crystal & space group & system & method & result & experiment \\
\hline
MoSSe & P63mc & - & HSE & theoretical smallest valence-to-conduction band gap at the same k-point 2.139 eV & - \\
cubic LaAlO3 & Pm-3m & +1.6% biaxial strain in the (001) plane, other dimensions held & GGA-PBEsol & theoretical smallest valence-to-conduction band gap at the same k-point 3.416 eV & unstrained LaAlO3 (perovskite, R-3c): band gap 5.6 eV \\
rhombohedral Ga$_3$Al$_2$P$_4$As & R3m & - & HSE & theoretical smallest valence-to-conduction band gap at the same k-point 2.223 eV & - \\
tetragonal YSc$_2$GaN$_4$ & I4/mmm & - & r²SCAN+D3(BJ) & theoretical smallest valence-to-conduction band gap at the same k-point 0.886 eV & - \\
monoclinic WSeS & Cm & -1% (001) biaxial strain & HSE06@PBE & theoretical smallest valence-to-conduction band gap at the same k-point 2.014 eV & WSeS (alloy, P63/mmc): optical gap 1.77 eV (1 layer, micro-photoluminescence peak) \\
W$_2$SSe$_3$ & - & free-standing 2D crystal, uniaxial strain of +1% in the sheet plane, transverse to the shortest primitive vector & HSE06@PBE & theoretical smallest valence-to-conduction band gap at the same k-point 2.035 eV & - \\
SeBr & Aea2 & -0.8% biaxial strain in the (010) plane & HSE06@PBE & theoretical smallest valence-to-conduction band gap at the same k-point 2.150 eV & - \\
monoclinic NiPS$_3$ & C2/m & +1.5% (001) biaxial strain, out-of-plane dimension fixed & r²SCAN0 & theoretical smallest valence-to-conduction band gap at the same k-point 4.224 eV; max. atomic spin moment m$_s$ 1.653 Bohr magnetons & unstrained NiPS3 (C2/m): band gap 1.6 eV; unstrained NiPS3 (monoclinic layered honeycomb, C2/m): ordered moment 1.05 μB (for Ni, quoted from earlier experiment) \\
GaAlN2 & P3m1 & - & r²SCANh+SOC & theoretical smallest valence-to-conduction band gap at the same k-point 3.895 eV & - \\
defect chalcopyrite CdAl2Te4 & I-4 & +1.5% biaxial strain in the (001) plane & r²SCAN+rVV10 & theoretical smallest valence-to-conduction band gap at the same k-point 2.221 eV & - \\
InGa2P3 & R3 & at 1.5 GPa & revPBE & theoretical smallest valence-to-conduction band gap at the same k-point 0.884 eV & - \\
trigonal InGaP$_2$ & P3m1 & pressure: 6 GPa & GW (G₀W₀@PBE) & theoretical smallest valence-to-conduction band gap at the same k-point 1.581 eV & Ga0.5In0.5P (alloy, F-43m) at ambient pressure: band gap 1.92 eV (298 K, totally disordered alloy, near 1:1 Ga:In) \\
rutile ZnF$_2$ & - & - & GW (G₀W₀@PBE) & theoretical smallest valence-to-conduction band gap at the same k-point 6.976 eV & band gap 7.0 eV \\
orthorhombic SnHfO$_4$ & Pnc2 & - & HSEsol & theoretical smallest valence-to-conduction band gap at the same k-point 4.703 eV & - \\
triclinic Ga$_3$Al$_3$AsP$_5$ & P1 & sheared by +3% between the [100] and [001] axes & PBE+D3(BJ) & theoretical smallest valence-to-conduction band gap at the same k-point 1.470 eV & - \\
ZnGa$_2$S$_4$ & - & free-standing 2D crystal & HSE & theoretical smallest valence-to-conduction band gap at the same k-point 2.580 eV & - \\